{"formula": "cubic AgCuSb", "sg": "F-43m, no. 216", "xc": "PBEsol", "bulk modulus [GPa]": 96}
{"formula": "Bi4S3", "sg": "R-3m", "xc": "rVV10", "cell volume per atom [A^3/atom]": 30}
{"formula": "tetragonal GaAs", "sg": "P4₂/mnm, no. 136", "case": "+3.6% (001) biaxial strain", "xc": "PET-OMat-S (machine-learned potential)", "remark": "without LO-TO splitting", "ω_max(Γ) [cm^-1]": 248, "lab value": "unstrained GaAs (F-43m): highest zone-centre phonon = 269.1 cm⁻¹ (polycrystal, 295 K, micro-Raman)"}
{"formula": "tetragonal ScGaAlN₃", "sg": "I4mm, no. 107", "xc": "MN15-L", "directional harmonic mean hole mass ⟨1/m_h*⟩⁻¹ [mₑ]": 0.366}
{"formula": "tetragonal Hf₃ZrGe₄Sb₄", "sg": "I4mm, no. 107", "case": "P = 1 GPa", "xc": "PET-OMat-S (machine-learned potential)", "lowest optical-branch frequency at the BZ center (negative for an imaginary mode) [cm^-1]": 76.20}
{"formula": "LaYGa2Zn2", "sg": "P-3m1", "xc": "BLYP", "remark": "doubtful: it includes the strain energy of another functional's geometry", "E_form [eV/atom]": -0.5}
{"formula": "rhombohedral Mg₄ZnS₅", "sg": "R3m, no. 160", "xc": "PET-MAD-S 1.6 (machine-learned potential)", "elastic tensor component C44 [GPa]": 19.02, "ν (Hill average)": 0.334, "longitudinal sound velocity v_l (polycrystalline) [km s⁻¹]": 6.126, "isotropic aggregate V_S [km s⁻¹]": 3.059, "elastic Debye temperature θ_D [K]": 364.5}
{"formula": "tetragonal LaAgOSe", "sg": "P4/nmm, no. 129", "xc": "HSE06", "elastic Debye temperature θ_D [K]": 276.4}